First-principles data

Crystal & Symmetry & System & Functional & Remark & Result & experimental value \\
\hline
calcite-type FeBO3 & - & - & LDA & - & largest spin moment on one atom 3.767 μB & ordered moment = 4.7 μB (for Fe, 77 K) \\
YAlO3 & R-3c & - & r2SCAN & doubtful: it includes the strain energy of another functional's geometry & formation energy -3.7 eV/atom & YAlO3 (perovskite, Pnma): formation enthalpy = -1813.4 kJ/mol (298 K) \\
Co4Fe4CN & P4/mmm & - & MACE-MPA-0 (machine-learned potential) & - & bulk modulus 207 GPa & - \\
NiSi & Pmmn & under biaxial strain of +1.2% in the (001) plane & PBE & - & density of states within about 0.2 eV of the Fermi level 0.294 states/eV per atom; mean Fermi velocity 5.663 10⁵ m/s; energy relative to the unstrained cell 3.060 meV/atom; mean in-plane stress, positive in tension 3.610 GPa & - \\
Ta2O5 & Pmm2 & - & PBE & - & calculated band gap 1.9 eV & Ta2O5 (phase not stated): band gap = 4.1 eV (approximate value) \\
InZn2Sc3O8 & Cm & under biaxial strain of +0.5% in the (010) plane & PBE & - & electron effective mass 0.33 m_e & - \\
MoMnN2 & P-6m2 & at p = 3 GPa & HSE06 & - & calculated band gap 0.0 eV & - \\
LiHS & Pmc21 & uniaxially strained by -2% along [010] & MACE-MPA-0 (machine-learned potential) & - & energy relative to the unstrained cell 0.714 meV/atom; uniaxial stress, positive in tension -0.726 GPa & - \\
AlIn3P2N2 & Ima2 & - & PBE & - & energy relative to the Amm2 order -40.61 meV/atom & - \\
moissanite-6H (SiC) & - & - & LDA & - & volume 10 Å³/atom & volume = 10.36 Å³/atom (6-layer polytype, diffraction) \\
cubic TiSrO3 & Pm-3m & - & vdW-DF & doubtful & hole mass (harmonic mean over directions) 1.221 m_e & - \\
Mo3NbN4 & P-3m1 & - & PBE & - & volume 10 Å³/atom & - \\
MgTiO3 & C2/m & - & r2SCAN & - & volume 10 Å³/atom & MgTiO3 (R-3): volume = 10.26 Å³/atom (diffraction) \\
t-Te & - & uniaxially strained by -4.5% along [1-100] & PBEsol+D4 & without LO-TO splitting & highest zone-center phonon 126 cm-1 & unstrained Te (P3221): highest zone-centre phonon = 142 cm⁻¹ (Raman) \\
double perovskite AgCs2SbCl6 & Fm-3m & uniaxially strained by -2% along [001] & PBE & - & energy relative to the unstrained cell 0.995 meV/atom; uniaxial stress, positive in tension -0.518 GPa & - \\
ordered Hf0.5Ti0.5O2 & Cmmm & - & SevenNet-l3i5+D3(BJ) (machine-learned potential) & - & formation energy -3.3 eV/atom & HfTiO4 (orthorhombic alpha-PbO2 type, disordered, Pbcn): formation enthalpy = -2034 kJ/mol (powder, 298 K, oxide-melt solution calorimetry with tabulated oxide enthalpies) \\
PtGe & R-3m & - & LDA & - & volume 20 Å³/atom & PtGe (Pnma): volume = 16.08 Å³/atom (diffraction) \\
InScY2N4 & R3m & under biaxial strain of -4.5% in the (0001) plane & HSEsol & - & calculated band gap 1.3 eV & - \\
ordered Ga0.25Al0.75As & Pm & +1.5% [001]/[100] shear strain & GFN1-xTB (tight binding) & - & energy relative to the unstrained cell 0.356 meV/atom; shear stress 0.344 GPa & - \\
CuCo5 & P-6m2 & under biaxial strain of +1.5% in the (0001) plane & SevenNet-0 (machine-learned potential) & - & volume 11 Å³/atom & - \\
TiZrCa2O6 & I4/m & - & HSE06 & - & calculated smallest direct gap 4.435 eV & - \\
Sn2ZrTiO6 & Amm2 & - & HSE06 & - & calculated band gap 2.7 eV & - \\
Zn2Ga2InAlO8 & Pm & uniaxially strained by -1.5% along [100] & LDA & doubtful & hole mass (harmonic mean over directions) 1.149 m_e & - \\
GeBiSb3Se7 & P3m1 & - & rVV10 & without LO-TO splitting & highest zone-center phonon 191 cm-1 & - \\